We ran rev-vdW-DF2 on WMo3N4 in Fmm2 and found that its N(E) within ~0.4 eV of E_F is 0.447 states/eV per atom.
When AlInO3 in P63/mmc, No. 194 is calculated with WC, the calculated minimum direct band gap is 2.598 eV.
We ran DFT (LDA) on NbNaSeS in P-6m2, No. 187 and found that its electron effective mass m* is 0.50 mₑ.
When Fe2CoNi in P4/mmm is calculated with EAM (force field), the V/N is 11 Å^3/atom.
When SiC in P3m1 is calculated with rev-vdW-DF2, the V/N is 11 Å^3/atom. Experiment gives SiC (R3m) a volume of 10.35 Å³/atom (diffraction).
We ran DFT-PBEsol on NbTaLi2O6 in R3, No. 146 (+1.6% strain applied along the [0001] axis) (remark: doubtful) and found that its electron effective mass m* is 1.35 mₑ.
When MnMgB in P6222, No. 180 is calculated with DFT-PBE, the maximum spin magnetic moment on a single atom is 2.090 Bohr magnetons.
We ran DFT-PBE on TaGe in F-43m and found that its N(E) within ~0.2 eV of E_F is 0.834 states/eV per atom, its mean Fermi velocity ⟨v_F⟩ is 3.771 10⁵ m/s, its elastic constant C11 is 104.9 GPa, its elastic constant C12 is 92.58 GPa and its elastic constant C44 is -12.33 GPa.
When GaIn2N2As in Imm2, No. 44 is calculated with PET-MAD-S 1.6 (machine-learned potential), the formation energy per atom is -0.2 eV atom⁻¹.
We ran PBE+D3(BJ) on Bi2As2Se3Te3 in Cm, No. 8 and found that its formation energy per atom is -0.1 eV atom⁻¹.
When FePdB2 in Amm2 is calculated with DFT-PBEsol, the N(E) within ~0.2 eV of E_F is 0.410 states/eV per atom, the mean Fermi velocity ⟨v_F⟩ is 3.536 10⁵ m/s, the spin polarization P close to the Fermi level is -16.59 % and the maximum spin magnetic moment on a single atom is 1.510 Bohr magnetons.
When AlGa5N6 in Cm, No. 8 ((001) plane strained biaxially by +2.4%, remaining dimensions unchanged) is calculated with GFN1-xTB (tight binding), the energy relative to the unstrained structure is 10.38 meV per atom and the average in-plane stress (tensile positive) is 5.080 GPa.
When a 2D slab of Sb4S3SeTe2 (+1% uniaxial strain along the shortest lattice vector) is calculated with DFT (LDA) (remark: doubtful), the E_vac − E_VBM is 5.3 eV.
We ran SevenNet-l3i5 (machine-learned potential) on ordered NaIn0.5Ga0.5 in F-43m, No. 216 and found that its bulk elastic modulus is 21 GPa.
When Al3InSc2N6 in Amm2, No. 38 ((001)-plane biaxial strain: +2%) is calculated with PET-OMAD-S (machine-learned potential), the V/N is 10 Å^3/atom.
We ran DFT-PBE on NaAsF6 in Fm-3m (on the lattice of NaSbF6) and found that its Poisson's ratio (Hill) is 0.305, its longitudinal sound velocity v_l (polycrystalline) is 2.581 km s⁻¹, its isotropic aggregate V_S is 1.366 km s⁻¹ and its θ_D from elastic constants is 169.8 K.
We ran SevenNet-0 (machine-learned potential) on Cu2Mn2AsSb in P21/m and found that its Hill-averaged shear modulus G_H is 15.54 GPa and its modulus of elasticity (Hill average) is 42.56 GPa.
We ran PET-OMat-S (machine-learned potential) on nickel monosilicide in Pmmn, No. 59 (-0.75% strain applied along the [100] axis) and found that its energy relative to the unstrained structure is 0.153 meV per atom and its σ_uniaxial (tensile > 0) is -0.713 GPa.
We ran DFT (LDA) on RhMnSb6 in C2/m, No. 12 (at the lattice parameters of MnCoSb6) and found that its magnetic moment is 0.2 μB per atom.
We ran HSE06@PBE on Zr2LaNaO6 in I-42m, No. 121 and found that its calculated band gap is 5.7 eV.
We ran DFT (r2SCAN) on Ni2PbO3 in Cmmm, No. 65 and found that its magnetic moment is 0.2 μB per atom.
We ran MS2 on zinc-blende AlAs in F-43m and found that its formation energy per atom is -0.6 eV atom⁻¹. Experiment gives it a formation enthalpy of -120 kJ/mol (298 K, thermochemical tables).
When tetragonal iron monosulfide (at the lattice parameters of FeSe) is calculated with r2SCAN+rVV10 (remark: doubtful), the bulk elastic modulus is 25 GPa. Experiment gives unstrained FeS (troilite, P-62c) a bulk modulus of 82 GPa (single crystal, 298 K, DAC XRD compression).
We ran MACE-MPA-0 (machine-learned potential) on BaCaZr2O6 in Amm2 and found that its V/N is 15 Å^3/atom.